First-principles data

AlInSbBi in Pmm2 (under biaxial strain of -2.4% in the (010) plane, other dimensions fixed) was studied in hybrid DFT (HSE06), where its calculated bandgap equals 0.42 eV. SrCaAgBi in F-43m was studied in hybrid DFT (HSE06) (remark: doubtful), where its calculated bandgap equals 0.31 eV. Rb2NaGaI4 in P2/m was studied in hybrid DFT (HSE06), where its calculated bandgap equals 3.83 eV. Al2B3As3Sb2 in Imm2 (pressurized to 16 GPa) was studied in HSE12s, where its calculated bandgap equals 0.00 eV. Within DFT (LDA), ZnGa2SeS3 in Cm is found to have a calculated bandgap of 1.49 eV. β-silicon nitride (under biaxial strain of +1.5% in the (0001) plane, other dimensions fixed) was studied in GFN1-xTB (tight binding), where its calculated bandgap equals 4.55 eV. Experimentally, unstrained Si3N4 (amorphous) has a band gap of 5.0 eV (approximate value). Ag2CdGeSe4 in I-4 was studied in HSEsol, where its calculated bandgap equals 1.03 eV. Within evGW0@r2SCAN, RuAl2 in Fddd (-0.75% uniaxial strain along [010]) is found to have a calculated bandgap of 1.07 eV. When unstrained RuAl2 (Fddd) is measured, the band gap is 0.3 eV (polycrystal, 95% dense, Arrhenius fit of resistivity above 500 K). CdZn3Se3Te in R3m was studied in r2SCANh, where its calculated bandgap equals 1.57 eV. Within HISS, TiNb3S8 in C2/m is found to have a calculated bandgap of 0.00 eV. CaY2O4 in Fd-3m was studied in hybrid DFT (HSE06), where its calculated bandgap equals 5.80 eV. CsLiSe in P-6m2 was studied in DD-PBE0, where its calculated bandgap equals 3.50 eV. CaAgBi in P63mc was studied in hybrid DFT (HSE06), where its calculated bandgap equals 0.19 eV. Within DD-r2SCANH, MgGa2GeO6 in R3 (on the lattice of MgGa2SnO6) is found to have a calculated bandgap of 5.36 eV. Within hybrid DFT (HSE06), KTlZn2F6 in Fm-3m is found to have a calculated bandgap of 5.69 eV. YTiGe in P4/nmm was studied in DFT (PBEsol), where its calculated bandgap equals 0.00 eV. AgIn2PSe2 in I-4m2 ((001) in-plane biaxial strain of +1%) was studied in CAM-B3LYP, where its calculated bandgap equals 3.34 eV. Ba2AuAs in R-3m (same cell size and shape as Ba2AuP) was studied in GW (G₀W₀@r2SCAN), where its calculated bandgap equals 0.97 eV. Within hybrid DFT (HSE06), In2Al3GaAs4P2 in Cm is found to have a calculated bandgap of 1.38 eV. Within hybrid DFT (HSE06), SnGeBi2S5 in R3m is found to have a calculated bandgap of 0.15 eV. Within hybrid DFT (HSE06), ordered Cd0.5Hg0.5S in I-42d is found to have a calculated bandgap of 1.24 eV. Sn5S2Se2Te in R3m (+1.2% biaxial strain in the (10-10) plane) was studied in GW (G₀W₀@r2SCAN), where its calculated bandgap equals 0.18 eV. Within DFT (LDA), InAl2P2N in P3m1 is found to have a calculated bandgap of 0.00 eV. KCd2BO3BrCl in R3 was studied in hybrid DFT (HSE06), where its calculated bandgap equals 4.06 eV.